Computed values

r²SCAN predicts that Cs2NaTlF6 (Fm-3m, #225) has an enthalpy of formation of -2.69 eV/atom.

r²SCAN predicts that niobium disulfide (NbS2) (P-3m1, #164) has an enthalpy of formation of -1.20 eV/atom. When NbS2 (phase not stated) is measured, the formation enthalpy is -356 kJ/mol (298.15 K).

PBEsol gives Ta3CAs2 (P63/mmc, #194) an enthalpy of formation of -0.66 eV/atom.

r²SCAN predicts that LaGaSi (I41md) has an enthalpy of formation of -0.81 eV/atom.

r2SCAN+rVV10 gives aluminum monosulfide (AlS) (P63/mmc, #194) an enthalpy of formation of -1.01 eV/atom.

r²SCAN gives TcIr2 (Cmcm) an enthalpy of formation of -0.25 eV/atom.

r²SCAN gives LiV2Os (Fm-3m, #225) an enthalpy of formation of -0.02 eV/atom.

r2SCAN+rVV10 gives Bi4SnS7 (P-3m1, #164) an enthalpy of formation of -0.42 eV/atom.

r2SCAN+D4 predicts that LiGa(CN)4 (P-43m, #215) has an enthalpy of formation of 0.08 eV/atom.

r²SCAN predicts that trisodium phosphate (Na3PO4) (P-43n, #218) (non-spin-polarized) has an enthalpy of formation of -2.33 eV/atom. In experiments on Na3PO4 (P-421c), the formation enthalpy is -1920 kJ/mol (298 K).

r²SCAN gives Ni3CdZn2 (P4/mmm) an enthalpy of formation of -0.14 eV/atom.

r²SCAN predicts that TiMoB2O8 (I-4m2, #119) has an enthalpy of formation of -2.52 eV/atom.

r²SCAN predicts that PoTe (P-3m1, #164) has an enthalpy of formation of 0.05 eV/atom.

HSE06+D3 gives BiInTeSe2 (R3m) an enthalpy of formation of -0.47 eV/atom.

r²SCAN predicts that ScCuSn (F-43m, #216) has an enthalpy of formation of -0.61 eV/atom.

r2SCAN+rVV10 gives Li2BeF4 (I-42m) an enthalpy of formation of -3.33 eV/atom. As measured, Li2BeF4 (R-3) has a formation enthalpy of -2273 kJ/mol (298 K, Kubaschewski's thermochemical tables).